Simulation summary

When ZnSnAs2 (I-42d) is measured, the volume is 25.04 Å³/atom (diffraction). We ran DFT (r2SCAN) on ZnSnAs2 (R3m) and found that its volume is 25.3 Å3/atom. In the lab, PbO2 (P42/mnm) shows a volume of 13.88 Å³/atom (diffraction). We ran hybrid DFT (HSE06) on PbO2 (C2/m) and found that its volume is 14.7 Å3/atom. We ran DFT (PBEsol) on La4GaPS2 (P2/m) and found that its volume is 26.3 Å3/atom. Experimentally, unstrained WS2 (R3m) has a volume of 17.74 Å³/atom (diffraction). When 3R-WS2 (under biaxial strain of +3% in the (0001) plane) is calculated with GFN1-xTB (tight binding) (remark: doubtful: it relaxed to a cell whose proportions differ from the given one's by over 8%), the volume is 17.8 Å3/atom. When SrAuSi (I-4m2) is calculated with r²SCAN+D3(BJ), the volume is 23.9 Å3/atom. When Ni2B (I4/mcm) is measured, the volume is 8.82 Å³/atom (diffraction). We ran AM05 on Ni2B (P63/mmc) and found that its volume is 8.9 Å3/atom. When ZrSn2S3Se3 (R3) is calculated with HSE06+D3(BJ), the volume is 23.4 Å3/atom. We ran PET-OMat-S (machine-learned potential) on InGaPSb (R3m) and found that its volume is 28.4 Å3/atom. When Cu2SnSb (R3m) is calculated with DFT (r2SCAN), the volume is 19.9 Å3/atom. When PdAu2Sn4 (R-3m) (+3% uniaxial strain along [0001]) is calculated with DFT (r2SCAN), the volume is 23.2 Å3/atom. When ZrZnGa2 (P4/mmm) is calculated with r²SCAN+SOC, the volume is 16.5 Å3/atom. When CaPt5Bi6 (R32) is calculated with DFT (r2SCAN), the volume is 24.6 Å3/atom. When SrO3 (Aea2) (pressurized to 15 GPa) is calculated with MACE-MPA-0+D3(BJ) (machine-learned potential), the volume is 12.3 Å3/atom. When LuNi4In (F-43m) is calculated with hybrid DFT (HSE06), the volume is 13.9 Å3/atom. We ran PET-OMAD-S (machine-learned potential) on VRu2Zn (P4/mmm) (pressurized to 16 GPa) and found that its volume is 12.3 Å3/atom. We ran DFT (r2SCAN) on CdHgZn2S4 (Cm) and found that its volume is 22.5 Å3/atom.